Computed values

GaInAlAs$_3$ (space group Cc)
functional: PBE
directional harmonic mean hole mass ⟨1/m$_h$*⟩⁻¹: 0.067 mₑ
formation energy referenced to the Imm2 phases of In$_2$GaAs$_3$ and Al$_2$GaAs$_3$: 3.829 meV atom⁻¹

InSb$_3$Te$_6$ (space group Cm), nanosheet, 2 ML
functional: r2SCAN+D3(BJ)
remark: doubtful
electron affinity (EA): 4.8 eV

NbSiAs, (100) slab, thickness of about 10 Å, with substitution of the outermost As by Ge
functional: PBEsol
work function φ: 4.6 eV

thorianite (ThO$_2$), H$_{O}$, substituted fraction x = 1/16
functional: r2SCAN
total spin moment per cell: 1 μ_B
maximum atom-resolved spin moment: 0.048 μ_B

rock-salt GaAs (space group Fm-3m)
functional: PET-OMAD-S (machine-learned potential)
bulk modulus B: 76 GPa
lab value: GaAs (F-43m): bulk modulus = 74.8 GPa

ordered Ge$_{0.25}$Si$_{0.75}$ (space group Amm2), Al$_{Ge}$, 1-in-8 doping, with +0.75% equibiaxial strain parallel to (11$\bar{2}$0)
functional: PBEsol
substitution energy E$_{sub}$: 0.7 eV

SnTiSe$_4$(110) (space group Imma), 5.2 Å slab
functional: PBE
calculated lowest direct band-gap energy E$_{dir}$: 0.614 eV

MnCdTe$_2$ (space group Pmn2$_1$)
functional: PBE
remark: not the ground state
directional harmonic mean hole mass ⟨1/m$_h$*⟩⁻¹: 0.192 mₑ
maximum atom-resolved spin moment: 4.193 μ_B
Voigt–Reuss–Hill shear modulus: 11.86 GPa
VRH-averaged elastic modulus E: 32.26 GPa

Ni$_2$La$_3$B$_2$N$_3$(100) (space group I4/mmm), 5.6 Å slab
functional: PBE
DOS near E$_F$ (about ±0.2 eV): 0.472 states/eV per atom

VTa$_3$O$_{10}$ (space group Amm2), N$_{O}$ (site 2 of 6), N doping level: 10%
functional: PBEsol
total spin moment per cell: 1 μ_B
maximum atom-resolved spin moment: 0.463 μ_B

MoW$_2$N$_3$ (space group P$\bar{6}$m2), O$_{N}$ (next to 6 W), 1-in-12 doping, with +2% equibiaxial strain parallel to (0001)
functional: r2SCAN
DOS near E$_F$ (about ±0.4 eV): 0.492 states/eV per atom

Hf$_2$Ti$_3$C$_2$N$_3$ (space group Cm), Si$_{C}$ (next to 3 Hf and 3 Ti), Si doping level: 16.7%
functional: PBEsol
DOS near E$_F$ (about ±0.4 eV): 0.319 states/eV per atom

Pt$_2$NbSi$_3$ (space group Pmc2$_1$), Ta$_{Nb}$, substituted fraction x = 1/4
functional: SevenNet-l3i5 (machine-learned potential)
substitution energy E$_{sub}$: 0.2 eV

NiCoGeSi (space group P2$_1$/m)
functional: LDA
DOS near E$_F$ (about ±0.2 eV): 0.373 states/eV per atom

InSbSeTe$_2$ (space group R3m)
functional: LDA
enthalpy of formation: -0.2 eV/atom

ordered Si$_{0.5}$Ge$_{0.5}$O$_2$(010) (space group Cmmm), 12.4 Å slab
functional: PBE
electron affinity (EA): 5.7 eV

hexagonal GeO$_2$(0001), 7.5 Å slab
functional: LDA
electron affinity (EA): 5.6 eV

Ta$_2$HfSi$_6$ (space group C222)
functional: r2SCAN
volume per atom: 15 Å^3/atom

NbHfN$_2$ (space group Pmma), V$_{Nb}^{0}$, supercell of 32 atoms
functional: PBE
mean radial shift ⟨Δr⟩ of the defect's first neighbours (negative if inward): 0.104 Å
maximum host-atom displacement: 0.134 Å

Sn$_3$S$_2$Se$_4$ (space group C2/m)
functional: GLLB-SC
calculated E$_g$: 1.7 eV

Bi$_4$Sb$_2$Te$_9$ (space group C2/m)
functional: PET-OMat-S+D3(BJ) (machine-learned potential)
remark: without LO-TO splitting
highest Γ-point phonon frequency: 153 cm⁻¹

W3MoSi8 (space group Pmmm), neutral W vacancy (site 1 of 2), 24-atom cell, from the pure elements
functional: PET-OMAD-S (machine-learned potential)
defect formation energy: 3.5 eV

SnP(110) (space group I4mm), 5.4 Å slab
functional: PBEsol
work function φ: 4.6 eV

ZrSnMgSrO$_6$ (space group I$\bar{4}$)
functional: PBEsol
remark: doubtful: the cell and its end members may not have kept one structure
formation energy referenced to the I4/m phases of Sr$_2$SnZrO$_6$ and Mg$_2$SnZrO$_6$: -18.58 meV atom⁻¹

ordered Al$_{0.25}$In$_{0.5}$Ga$_{0.25}$N (space group Cm)
functional: r2SCAN
volume per atom: 13 Å^3/atom

Mo$_6$WC$_7$ (space group P$\bar{6}$m2), vanadium on the Mo site (site 1 of 3), V doping level: 16.7%
functional: r2SCAN
cell parameter a: 2.907 Å
lattice parameter c: 19.60 Å
average bond length at the dopant site (6 nearest neighbors): 2.148 Å
relative change in mean atomic volume: -1.434 %

ordered Hf$_{0.5}$Zr$_{0.5}$O$_2$(010) (space group Pc), 10.5 Å slab
functional: HSE06
remark: doubtful: the cells may differ in a second way, such as a distortion that only some of them made, so their differences needn't come from the stated change
ionisation energy: 8.3 eV

ordered Sn$_{0.5}$Ge$_{0.125}$Si$_{0.375}$ (space group R3m), In$_{Sn}$ (site 1 of 4), 25% In-doped, under +1% (0001) epitaxial strain
functional: PBE
DOS near E$_F$ (about ±0.4 eV): 0.243 states/eV per atom

gamma-CuBr (space group F$\bar{4}$3m), I$_{Br}$, substituted fraction x = 1/16
functional: r2SCAN
cell parameter a: 5.679 Å
average bond length at the dopant site (4 nearest neighbors): 2.555 Å
relative change in mean atomic volume: 1.188 %

WC-type NbN(11$\bar{2}$0) (space group P$\bar{6}$m2), 5.9 Å slab
functional: PBEsol
DOS near E$_F$ (about ±0.2 eV): 0.620 states/eV per atom

TaTiGe$_2$Si$_2$ (space group F222)
functional: SevenNet-l3i5 (machine-learned potential)
remark: without LO-TO splitting
highest Γ-point phonon frequency: 390 cm⁻¹

SnAl$_3$ (space group I4/mmm), V$_{Sn}^{0}$, supercell of 32 atoms
functional: PBE
DOS near E$_F$ (about ±0.4 eV): 0.428 states/eV per atom